Calculated properties

BLYP gives scandium aluminum nitride (ScAlN2) (space group R3m) (-0.8% axial strain in the [1-100] direction) (remark: doubtful) a hole effective mass (harmonic mean over directions) of 2.265 m₀.
GW (G₀W₀@PBE) predicts that cubic BAs has a calculated smallest valence-to-conduction band gap at the same k-point of 4.116 eV. Experimentally, it has a smallest direct gap of 4.12 eV (298 K, ellipsometry).
PET-OMat-S (machine-learned potential) gives Ti2NbC2N (space group I4mm) a mean atomic volume of 10.5 Å3/atom.
optB88-vdW predicts that MoTaW2 intermetallic (space group P4mm) has a density of electronic states g(E) within roughly 0.2 eV on either side of the Fermi level of 0.439 states/eV per atom and a ⟨v_F⟩ of 7.381 10⁵ m/s.
PBE0@PBE gives RbBr (space group Fm-3m) (on the lattice of RbCl) a calculated smallest valence-to-conduction band gap at the same k-point of 6.644 eV. In the lab, unstrained RbBr (rocksalt, Fm-3m) shows a band gap of 7.4 eV.
GGA-PBEsol gives WC-type ZrS a density of electronic states g(E) within roughly 0.2 eV on either side of the Fermi level of 0.123 states/eV per atom, a G_Hill of 94.62 GPa, a modulus of elasticity (Hill average) of 235.6 GPa, a C11 of 230.1 GPa, a C12 of 97.95 GPa and a C13 of 110.6 GPa.
GGA-PBEsol gives CaAl2Si2-type BaMg2As2 a K_0 of 49 GPa.
GGA-PBE gives Ta2WCN2 (space group P3m1) a formation enthalpy of -0.77 eV per atom.
HSE06@PBE gives cubic AlSb (+2.25% uniaxial deformation along [111], cell otherwise fixed) a calculated bandgap of 1.67 eV. When unstrained AlSb (zincblende, F-43m) is measured, the band gap is 1.58 eV (300 K).
r²SCAN predicts that tantalum tungsten nitride (TaWN) (space group P3m1) has a θ_D from elastic constants of 259.7 K.
HSE06@PBE gives lead chloride (PbCl2) (space group Fm-3m) a calculated bandgap of 4.29 eV. Experiment gives PbCl2 (Pnma) a band gap of 4.86 eV (probably a direct gap, at an unstated temperature, from optical spectra, on microcrystals embedded in NaCl).
GGA-PBEsol gives alpha-Ga2O3 (under 3 GPa) a relative volume change of -1.323 %.